Computed values

In2S2BrI (Pmm2, orthorhombic); r2SCAN+D3(BJ); calculated smallest direct gap 1.985 eV
Ga3AlInBi3Sb2 (P1, triclinic); r²SCAN; volume 32.0 Å³ per atom
NaLuTe2 (R-3m); PET-MAD-S 1.6 (machine-learned potential); formation energy -1.52 eV per atom
Mg2Cd2SSe3 (P3m1), +2% biaxial strain in the (11-20) plane, other dimensions held; DD-r2SCANH; calculated smallest direct gap 2.748 eV
MgGaAlS3Te (P1, triclinic); HSE; highest zone-centre vibration of the computed cell 438.1 cm⁻¹
ScSbO4 (Cmmm, orthorhombic); GGA-PBEsol; volume 11.9 Å³ per atom
beta-AlPt; r²SCAN; bulk modulus 206 GPa
TiMo2Sb (P42/mmc, tetragonal); BEEF-vdW; calculated band gap 0.00 eV
GaB2N2P (I-4m2), at 6 GPa; GGA-PBEsol (remark: without LO-TO splitting); highest zone-center phonon 949 cm⁻¹
TaV3Rh4 (I4/mmm, tetragonal); GGA-PBEsol; longitudinal speed of sound in a polycrystal 5.921 km/s; transverse speed of sound in a polycrystal 3.021 km/s; elastic Debye temperature 420.3 K
IrPb (Cmcm, orthorhombic); HISS; volume 20.4 Å³ per atom; vs observed: IrPb (P63/mmc): volume = 19.21 Å³/atom (diffraction)
Li4AgCl5 (R3m), +1% uniaxial strain along [1-100]; optB88-vdW; calculated band gap 2.71 eV
TaFeIrAl (F-43m, cubic); LDA; lowest optical phonon at the zone centre (negative if imaginary) 170.5 cm⁻¹
Na2MgZnAs2 (P-4m2, tetragonal); HSE12s (remark: without LO-TO splitting); highest zone-center phonon 289 cm⁻¹
AlAsO4 (I-4, tetragonal), ε_biax = +3% in the (001) plane; vdW-DF; calculated smallest direct gap 4.733 eV
Li3AgBr4 (I-42m, tetragonal); r²SCAN; formation energy -1.50 eV per atom
Sc2MoGa3 (R-3m); SCAN (remark: doubtful: it includes the strain energy of another functional's geometry); formation energy -0.55 eV per atom
ZrNi4Ag (F-43m, cubic), ε_biax = -1.2% in the (001) plane; GGA-PBEsol; density of states within about 0.2 eV of the Fermi level 0.675 states/eV per atom; Drude plasma energy (mean over directions) 3.557 eV; Drude plasma energy (in the basal plane) 3.589 eV; Drude plasma energy (along c) 3.491 eV; resistivity times mean free path, ρλ (mean over directions) 12.37 10⁻¹⁶ Ω m²; resistivity times mean free path, ρλ (in the basal plane) 12.17 10⁻¹⁶ Ω m²
Ni2AuIn (P4/mmm); optPBE-vdW (remark: doubtful); density of states within about 0.2 eV of the Fermi level 0.347 states/eV per atom; mean Fermi velocity 3.404 10⁵ m/s
MnZnSn (P4/nmm); LDA (remark: not the ground state); density of states within about 0.2 eV of the Fermi level 0.798 states/eV per atom; spin polarisation near the Fermi level -29.97 %; largest spin moment on one atom 2.563 μB
Rh2CuAl3 (P-3m1); r²SCAN; density 7.347 g/cm³; mean distance to the nearest neighbour 2.574 Å; lattice constant a 4.203 Å; lattice constant c 5.175 Å; mean distance from the Rh site to its 8 nearest neighbours 2.579 Å
CaZrIr2 (P4/mmm, tetragonal); HSE12 (remark: doubtful); density of states within about 0.2 eV of the Fermi level 0.281 states/eV per atom; mean Fermi velocity 6.959 10⁵ m/s
Ca2ZnCd3Ga2Al2 (C2, monoclinic), under +2.25% shear between [001] and [010]; r²SCAN; mean distance to the nearest neighbour 2.716 Å; shortest distance from Ca to its first shell of neighbours 3.213 Å; longest distance from Ca to its first shell of neighbours 3.775 Å
Cd2Al2Se5 (P-3m1, trigonal); HSE06+D3; calculated band gap 1.34 eV
SrLiSF (P4/nmm); GGA-PBEsol; formation energy -2.55 eV per atom
Au2HPS4 (P1, triclinic); PET-MAD-S 1.6 (machine-learned potential); bulk modulus 6 GPa
Cs2CuAuO4 (Amm2); HSE; volume 23.7 Å³ per atom
orthorhombic KCN (Pmmn, orthorhombic), under +2.25% shear between [001] and [100]; GGA-PBEsol (remark: without LO-TO splitting); highest zone-center phonon 2098 cm⁻¹
YNi2GeP (I4mm); LDA; volume 14.2 Å³ per atom
Ag2Ga2TeS3 (C2, monoclinic); GGA-PBEsol; calculated smallest direct gap 0.659 eV
Sc2Au2CuAg (I4/mmm, tetragonal); HISS; calculated band gap 0.00 eV
Mg3Zn3SnO8 (C2/m); GGA-PBEsol; calculated band gap 1.75 eV